Simulation summary

Task: estimate the PBEsol result for Mn<sub>5</sub>Fe<sub>3</sub> (R32).
Answer: total magnetic moment per atom 0.93 Bohr magnetons per atom

Task: estimate the r2SCAN-L result for Zr<sub>3</sub>W<sub>2</sub> (I4/mmm) (at the lattice parameters of Ta<sub>3</sub>W<sub>2</sub>).
Answer: density of states within about 0.2 eV of the Fermi energy 1.444 states/eV per atom

Q: What does WC give for Rb<sub>2</sub>ScGaBr<sub>6</sub> (R-3)?
A: The V/N is 33.4 Å³ per atom.

Task: estimate the r2SCAN-L result for wurtzite magnesium oxide.
Answer: V/N 11.7 Å³ per atom
In the lab, MgO (Fm-3m) shows a volume of 9.34 Å³/atom (300 K, diffraction).

Task: estimate the HSE06 result for Na2HgF5 (P4/mmm) (remark: without LO-TO splitting).
Answer: maximum zone-center phonon frequency (no LO-TO splitting) 478 cm⁻¹

Task: estimate the PBEsol result for Ba<sub>2</sub>Zn<sub>3</sub>Si (P-6m2).
Answer: density of states within about 0.2 eV of the Fermi energy 0.585 states/eV per atom, Voigt–Reuss–Hill shear modulus 14.59 GPa, VRH Young's modulus 39.09 GPa, second-order elastic constant C<sub>11</sub> 72.79 GPa, second-order elastic constant C<sub>12</sub> 33.10 GPa and second-order elastic constant C<sub>13</sub> 26.59 GPa

Task: estimate the HSE06 result for Y<sub>2</sub>SnAlC (P4/mmm).
Answer: V/N 20.2 Å³ per atom

Q: What does r2SCAN give for MgYAlGe<sub>2</sub> (P3m1) (remark: doubtful)?
A: The electron-phonon resistivity at 300 K is 62.6 uOhm cm.